DFT (r2SCAN) run on SrB6O4N4 (No. 5) finished: calculated smallest valence-to-conduction band separation at the same k-point = 4.71 eV
r2SCAN+U run on ZnCoO2 (No. 26) finished: calculated smallest valence-to-conduction band separation at the same k-point = 1.42 eV
hybrid DFT (HSE06) run on erbium(III) chloride (ErCl3) (No. 176) (remark: 4f levels left out) finished: calculated smallest valence-to-conduction band separation at the same k-point = 5.11 eV
hybrid DFT (HSE06) run on RbTaS3 (No. 33) finished: calculated smallest valence-to-conduction band separation at the same k-point = 2.03 eV
hybrid DFT (HSE06) run on GaSn2Cl5 (No. 140) finished: calculated smallest valence-to-conduction band separation at the same k-point = 3.75 eV
hybrid DFT (HSE06) run on RbCdHfF7 (Cmcm) finished: calculated smallest valence-to-conduction band separation at the same k-point = 7.44 eV
hybrid DFT (HSE06) run on PdSeS (No. 4) finished: calculated smallest valence-to-conduction band separation at the same k-point = 1.63 eV [experiment: PdSeS (alloy, Pbca): band gap 0.65 eV]
DFT-PBE run on barium disilicate (BaSi2O5) (No. 36) finished: calculated smallest valence-to-conduction band separation at the same k-point = 4.50 eV
hybrid DFT (HSE06) run on La4BiO4I (No. 59) finished: calculated smallest valence-to-conduction band separation at the same k-point = 0.60 eV
hybrid DFT (HSE06) run on TaI4Br (No. 12) finished: calculated smallest valence-to-conduction band separation at the same k-point = 1.82 eV
hybrid DFT (HSE06) run on Na3AgS2 (Ibam) finished: calculated smallest valence-to-conduction band separation at the same k-point = 3.55 eV
hybrid DFT (HSE06) run on Tl4OBr2 (No. 12) finished: calculated smallest valence-to-conduction band separation at the same k-point = 1.03 eV